r²SCAN+rVV10 gives Ag2MnSiSe4 (Pmn21, no. 31) a largest atomic moment of 4.26 μB, a magnetisation of 0.00 T and a lead of parallel spins over the best other order of -6 meV per magnetic atom.
r²SCAN+rVV10 predicts that SrNi (P63/mmc, no. 194) (remark: the magnetic order is undecided) has a largest atomic moment of 0.23 μB, a magnetisation of 0.00 T, a size of the spin polarisation at Fermi level of 0.00 % and a lead of parallel spins over the best other order of -2 meV per magnetic atom.
r²SCAN+U gives Co5PtAu6O12 (P-31m) a largest atomic moment of 2.54 μB, a magnetisation of 0.43 T, a size of the spin polarisation at Fermi level of 75 % and a lead of parallel spins over the best other order of 7 meV per magnetic atom.
r2SCAN gives Lu2Nb3N (P4/nmm, no. 129) a largest atomic moment of 0.08 μB, a magnetisation of 0.02 T and a size of the spin polarisation at Fermi level of 2 %.
r2SCAN gives BaSr2VO5 (I4/mcm, no. 140) (remark: the magnetic order is undecided) a largest atomic moment of 0.69 μB, a magnetisation of 0.00 T and a lead of parallel spins over the best other order of 0.0 meV per magnetic atom.
r2SCAN gives LaCeTiO5 (P21/m) (remark: the magnetic order is undecided) a largest atomic moment of 0.90 μB, a magnetisation of 0.10 T and a lead of parallel spins over the best other order of 0.0 meV per magnetic atom.
r2SCAN gives Gd2GeO5 (P21/c) (remark: the magnetic order is undecided) a largest atomic moment of 6.86 μB, a magnetisation of 0.00 T and a lead of parallel spins over the best other order of -2 meV per magnetic atom.
r2SCAN gives KTi4O6 (P21/m, no. 11) a largest atomic moment of 0.46 μB, a magnetisation of 0.00 T and a size of the spin polarisation at Fermi level of 0.00 %.
r2SCAN predicts that Sr3La5Al4Hf4O24 (R3, no. 146) (remark: the magnetic order is undecided) has a largest atomic moment of 0.19 μB, a magnetisation of 0.02 T and a lead of parallel spins over the best other order of 0.0 meV per magnetic atom.
r2SCAN gives Mn2CoGe (Imm2, no. 44) a largest atomic moment of 3.51 μB, a magnetisation of 0.00 T, a size of the spin polarisation at Fermi level of 0.00 % and a lead of parallel spins over the best other order of -44 meV per magnetic atom. Experiment gives Mn2CoGe (F-43m) a saturation moment per atom of 0.7475 μB (polycrystal, 5 K, SQUID).
PBEsol gives Ni(NO3)2 (P-1, no. 2) a largest atomic moment of 1.49 μB, a magnetisation of 0.00 T and a lead of parallel spins over the best other order of -10 meV per magnetic atom.
r²SCAN+rVV10 predicts that Ca2FeO3I (P4/nmm, no. 129) has a largest atomic moment of 3.60 μB, a magnetisation of 0.00 T and a lead of parallel spins over the best other order of -259 meV per magnetic atom.
r2SCAN gives Ca46Sc3Al17 (P1, no. 1) a largest atomic moment of 0.43 μB, a magnetisation of 0.00 T and a size of the spin polarisation at Fermi level of 0.00 %.
r2SCAN predicts that NaYMnO4 (Pbcm, no. 57) (remark: the magnetic order is undecided) has a largest atomic moment of 2.26 μB, a magnetisation of 0.43 T and a lead of parallel spins over the best other order of 0.0 meV per magnetic atom.
r²SCAN+U+rVV10 gives CoSeO3·H2O (P21/c, no. 14) a largest atomic moment of 2.60 μB, a magnetisation of 0.00 T and a lead of parallel spins over the best other order of -8 meV per magnetic atom.
r2SCAN gives CaV3O6 (P42/nmc, no. 137) a largest atomic moment of 1.63 μB, a magnetisation of 0.57 T, a size of the spin polarisation at Fermi level of 100 % and a lead of parallel spins over the best other order of 13 meV per magnetic atom.
r2SCAN gives Ta3Co2OsN (Fd-3m) a largest atomic moment of 1.12 μB, a magnetisation of 0.00 T, a size of the spin polarisation at Fermi level of 0.00 % and a lead of parallel spins over the best other order of -29 meV per magnetic atom.
r2SCAN predicts that GdBiV5O14(AsO4) (C2) (remark: the magnetic order is undecided) has a largest atomic moment of 6.89 μB, a magnetisation of 0.21 T and a lead of parallel spins over the best other order of 0.0 meV per magnetic atom.
r2SCAN predicts that Fe10GaB3 (Fm-3m, no. 225) has a largest atomic moment of 2.57 μB, a magnetisation of 1.83 T, a size of the spin polarisation at Fermi level of 26 % and a lead of parallel spins over the best other order of 163 meV per magnetic atom.
r2SCAN predicts that Ba3(O2)4 (Pmmm) has a largest atomic moment of 0.54 μB, a magnetisation of 0.00 T and a lead of parallel spins over the best other order of -8 meV per magnetic atom.
r2SCAN predicts that Cu9O2 (P-4m2, no. 115) (remark: the magnetic order is undecided) has a largest atomic moment of 0.18 μB, a magnetisation of 0.03 T, a size of the spin polarisation at Fermi level of 2 % and a lead of parallel spins over the best other order of 1 meV per magnetic atom.
r2SCAN gives NiPt3 (P-3m1) a largest atomic moment of 1.19 μB, a magnetisation of 0.00 T, a size of the spin polarisation at Fermi level of 0.00 % and a lead of parallel spins over the best other order of -28 meV per magnetic atom.
r2SCAN gives CoTe3 (R-3, no. 148) a largest atomic moment of 1.58 μB, a magnetisation of 0.19 T, a size of the spin polarisation at Fermi level of 72 % and a lead of parallel spins over the best other order of 23 meV per magnetic atom.
r²SCAN+U+rVV10 predicts that Mn(SO4)2 (P-3) (remark: the magnetic order is undecided) has a largest atomic moment of 2.67 μB, a magnetisation of 0.27 T and a lead of parallel spins over the best other order of 0.0 meV per magnetic atom.
r2SCAN gives Ni3Pd (P4/nmm, no. 129) a largest atomic moment of 0.88 μB, a magnetisation of 0.62 T, a size of the spin polarisation at Fermi level of 74 % and a lead of parallel spins over the best other order of 4 meV per magnetic atom. Experiment gives Ni0.75Pd0.25 (alloy, Fm-3m) a saturation moment per atom of 0.59 μB.
r2SCAN predicts that Ni8Ir (I4/mmm, no. 139) has a largest atomic moment of 0.90 μB, a magnetisation of 0.85 T, a size of the spin polarisation at Fermi level of 69 % and a lead of parallel spins over the best other order of 80 meV per magnetic atom.
r²SCAN+rVV10 predicts that Ba7Cu2Bi (P4bm, no. 100) (remark: the magnetic order is undecided) has a largest atomic moment of 0.14 μB, a magnetisation of 0.03 T and a size of the spin polarisation at Fermi level of 8 %.
r²SCAN+U+rVV10 gives CuGeO3 (P2/m, no. 10) a largest atomic moment of 0.74 μB, a magnetisation of 0.00 T and a lead of parallel spins over the best other order of -14 meV per magnetic atom.
r2SCAN gives Zn2RhO4 (Imma, no. 74) (remark: the magnetic order is undecided) a largest atomic moment of 0.45 μB, a magnetisation of 0.15 T, a size of the spin polarisation at Fermi level of 100 % and a lead of parallel spins over the best other order of 8 meV per magnetic atom.
r2SCAN predicts that Ni6GaSi (P4/mmm) has a largest atomic moment of 0.27 μB, a magnetisation of 0.17 T, a size of the spin polarisation at Fermi level of 74 % and a lead of parallel spins over the best other order of 13 meV per magnetic atom.
r2SCAN predicts that KMg2V4Si8O24 (P2, no. 3) (remark: the magnetic order is undecided) has a largest atomic moment of 1.76 μB, a magnetisation of 0.00 T, a size of the spin polarisation at Fermi level of 8 % and a lead of parallel spins over the best other order of 0.0 meV per magnetic atom.
r2SCAN gives A15 Fe a largest atomic moment of 2.86 μB, a magnetisation of 2.61 T, a size of the spin polarisation at Fermi level of 71 % and a lead of parallel spins over the best other order of 241 meV per magnetic atom. Experiment gives Fe (cubic) a saturation magnetisation of 2.16 T (298 K). Experiment gives Fe (fcc, Fm-3m) an ordered moment of 0.7 μB (for Fe, metastable fcc phase).